Within PET-MAD-S 1.6 (machine-learned potential), orthorhombic Li₂PdH₂ [No. 69] is found to have a volume of 9.8 Å³/atom. Within PBE+D3(BJ), the (0001) face of α-Mg (15.5 Å slab) is found to have a density of states within about 0.2 eV of the Fermi level of 0.420 states/eV per atom. The (010) face of orthorhombic GaAl₂PAs₂ [No. 44] (18.0 Å slab) was studied in PBE, where its ionization energy equals 5.25 eV. Within TPSS, Sn substituting for Zr in Zr2TaC2N [I4/mmm] (1 in 10) (remark: doubtful: it includes the strain energy of another functional's geometry) is found to have a substitution energy of 5.60 eV. bütschliite K₂CaC₂O₆ was studied in r2SCAN, where its lattice constant a equals 5.395 Å and its lattice constant c equals 17.97 Å. As measured, K2CaC2O6 (R-3m) has a = 5.382, c = 18.156 Å (diffraction). Within PBEsol, a neutral nickel vacancy (next to 3 Cd, 2 Ni and 6 Ti) in hexagonal TiNiCd [No. 189] (27 atoms per supercell) is found to have a mean outward shift of the defect site's first shell of neighbours of 0.045 Å and a largest shift of a host atom of 0.183 Å. The (001) face of orthorhombic ordered Mg₀.₈Zn₀.₂O [No. 71] (22.1 Å slab) was studied in HSE06@PBE, where its ionization energy equals 5.91 eV. Within rev-vdW-DF2, the (112̄0) face of rhombohedral HfNbCN [No. 160] (6.3 Å slab) is found to have a work function of 3.91 eV. orthorhombic ordered Hf₀.₅Ti₁.₅N [No. 38] was studied in PET-MAD-S 1.6 (machine-learned potential) (remark: without LO-TO splitting), where its top optical phonon equals 612 cm-1. Within PBE, trigonal Al₂Cu [No. 164] is found to have a density of states within about 0.4 eV of the Fermi level of 0.271 states/eV per atom. Within PBE, the (110) face of tetragonal Zr₂CN [No. 123] (13.8 Å slab) is found to have a work function of 2.95 eV. Within WC, a germanium dopant on a silicon site in orthorhombic TiSi [No. 65] (25% Ge doping, +1.2% biaxial strain in the (100) plane) is found to have a density of states within about 0.4 eV of the Fermi level of 0.600 states/eV per atom.